Simulation summary

Within LAK, Ca2MgP2 (space group Ibam) is found to have a density of 2.34 g/cm³.
Within PBE-1/2, Cu<sub>2</sub>B<sub>2</sub>SeS<sub>3</sub> (space group C2) is found to have an excess of the least direct gap over the band gap in PBE-1/2 of 0.02 eV.
Within r²SCAN, UNpF<sub>9</sub> (uranium neptunium fluoride) (space group P422) is found to have a volume of 12.1 Å³/atom.
Within r2SCANh, orthorhombic LuFeO<sub>3</sub> (space group Pnma) is found to have a volume of 10.8 Å³/atom. In experiments on LuFeO3 (Pnma), the volume is 10.94 Å³/atom (diffraction).
Within r²SCAN, TaVW4C3 (space group Cm) is found to have a magnetic moment of 0.00 μB/atom.
Li4Al3H13 (space group I-43m) was studied in r²SCAN, where its formation energy equals -0.19 eV/atom.
the Li-Sm-Bi compound Li<sub>3</sub>SmBi<sub>2</sub> (space group P-3m1) was studied in PBE (remark: 4f levels left out), where its computed band gap equals 0.00 eV.
Within HSE06, HgI<sub>2</sub> (mercury iodide) (space group R-3m) is found to have a computed least direct gap of 2.87 eV. In the lab, HgI2 (red, P42/nmc) shows a band gap of 2.2 eV (approximate value).